DFT results

At the MACE-MPA-0 (machine-learned potential) level, MoCu [R-3m] shows an enthalpy of formation of 0.35 eV/atom.
At the SevenNet-0 (machine-learned potential) level, V2NbN3 [P-6] shows an enthalpy of formation of -0.78 eV/atom.
As measured, Nb2O5 (phase not stated) has a formation enthalpy of -455.2 kcal/mol, or -2.82 eV/atom (298 K, combustion calorimetry). According to RPBE, niobium pentoxide (Nb2O5) [Pbam] (remark: doubtful: it includes the strain energy of another functional's geometry) has an enthalpy of formation of -2.53 eV/atom.
At the PBEsol level, ordered AlP0.25As0.5Sb0.25 [Cm] shows an enthalpy of formation of -0.37 eV/atom.
According to AM05, ThRu3Si2 [P6/mmm] (remark: doubtful: it includes the strain energy of another functional's geometry) has an enthalpy of formation of -0.75 eV/atom.
According to SevenNet-l3i5 (machine-learned potential), Ti2TaAl3 [P4/mmm] has an enthalpy of formation of -0.36 eV/atom.
According to PBEsol, Si4Ge5C [R3m] has an enthalpy of formation of 0.26 eV/atom.
At the MACE-MPA-0 (machine-learned potential) level, ordered Al0.4Ga0.6As [R3m] shows an enthalpy of formation of -0.41 eV/atom.
According to PBE+D3(BJ), HfZrSnS6 [P3m1] has an enthalpy of formation of -1.30 eV/atom.
At the LDA level, GaAlO3 [R-3c] (remark: doubtful: it includes the strain energy of another functional's geometry) shows an enthalpy of formation of -2.65 eV/atom.
At the PET-OMAD-S (machine-learned potential) level, ordered WSe0.5Te1.5 [P21/m] (remark: doubtful: it includes the strain energy of another functional's geometry) shows an enthalpy of formation of -0.19 eV/atom.
According to PBEsol, ordered RuGe0.5Si0.5 [P21] has an enthalpy of formation of -0.49 eV/atom.
At the r2SCAN level, YLaAl2Si2 [Imm2] (remark: doubtful: it includes the strain energy of another functional's geometry) shows an enthalpy of formation of -0.71 eV/atom.
At the PET-MAD-S 1.6 (machine-learned potential) level, YSc2InN4 [P2/m] shows an enthalpy of formation of -1.57 eV/atom.
At the PET-OMat-S (machine-learned potential) level, V3Re [P4/mmm] shows an enthalpy of formation of -0.26 eV/atom.
According to PET-MAD-S 1.6 (machine-learned potential), ordered In0.5Ga0.5P0.5Sb0.25As0.25 [Cm] has an enthalpy of formation of -0.33 eV/atom.
Measurements on Cu2NiSn (alloy, Fm-3m) find a formation enthalpy of -56.39 kJ/mol (298 K, tin solution drop calorimetry). At the PBEsol level, Cu2NiSn [F-43m] shows an enthalpy of formation of -0.08 eV/atom.
According to r2SCAN, cadmium metastannate (CdSnO3) [Cm] has an enthalpy of formation of -1.54 eV/atom.
According to optB86b-vdW, Cd6SSe2Te3 [C2] (remark: doubtful: it includes the strain energy of another functional's geometry) has an enthalpy of formation of -0.38 eV/atom.
At the PBEsol level, NiCu [Pm-3m] shows an enthalpy of formation of 0.09 eV/atom.
At the WC level, Na5LiS6 [Amm2] (remark: doubtful: it includes the strain energy of another functional's geometry) shows an enthalpy of formation of -0.86 eV/atom.
At the PBEsol level, Cu3TaSe3S [R3m] shows an enthalpy of formation of -0.52 eV/atom.
At the PBEsol level, SnSiO4 [I41md] shows an enthalpy of formation of -2.17 eV/atom.
At the PBE level, lithium manganese phosphate (LiMnPO4) [I-4] shows an enthalpy of formation of -2.13 eV/atom.
At the PBE level, Ru2CB [R-3m] (remark: doubtful: it includes the strain energy of another functional's geometry) shows an enthalpy of formation of 0.43 eV/atom.
At the PBEsol level, HfNb2CN2 [C2/c] shows an enthalpy of formation of -1.29 eV/atom.
At the LDA level, AuGaSSe [Cm] (remark: doubtful: it includes the strain energy of another functional's geometry) shows an enthalpy of formation of -0.12 eV/atom.
At the revPBE level, a two-dimensional structure of FeCoSeTe (remark: doubtful: it includes the strain energy of another functional's geometry) shows an enthalpy of formation of -0.16 eV/atom.
At the r2SCAN+D3(BJ) level, ordered SnSe1.5Te0.5 [P-3m1] shows an enthalpy of formation of -0.35 eV/atom.
According to PBE+D3(BJ), Sn3CuO4 [P4mm] has an enthalpy of formation of -1.09 eV/atom.
At the PBEsol level, NiCu2 [Fm-3m] shows an enthalpy of formation of 0.49 eV/atom.
At the PBEsol level, CSi11 [P3m1] shows an enthalpy of formation of 0.17 eV/atom.